Calculated properties

[r²SCAN] trigonal strontium zinc cadmium fluoride SrZnCdF6 (#149), +1% (0001) biaxial strain: total energy per atom referenced to zero strain = 0.766 meV atom⁻¹, mean biaxial stress (tension positive) = 0.801 GPa
[PBEsol+SOC] NbRhSn half-Heusler: calculated E_gap = 0.63 eV
[HSE06] tetragonal Al2CaGe2 (#129): atomic volume = 21.2 Å³ per atom; vs experimental value: Al2CaGe2 (P-3m1): volume 21.68 Å³/atom (293 K, diffraction)
[PBEsol] V2Rh3 (Immm) (remark: without LO-TO splitting): top zone-centre optical mode = 263 cm⁻¹
[HSE12] rhombohedral cadmium hafnium nitride CdHfN2 (#166): calculated E_gap = 3.25 eV
[PBEsol] rhombohedral C2HgO6Sr (#148): electron effective mass = 0.86 m_0
[HISS] monoclinic Br2PtS (#11), -1% (100) biaxial strain: calculated E_gap = 2.53 eV
[HSE12s] tetragonal Ag2CuRu intermetallic (#119): magnetic moment = 0.56 μB per atom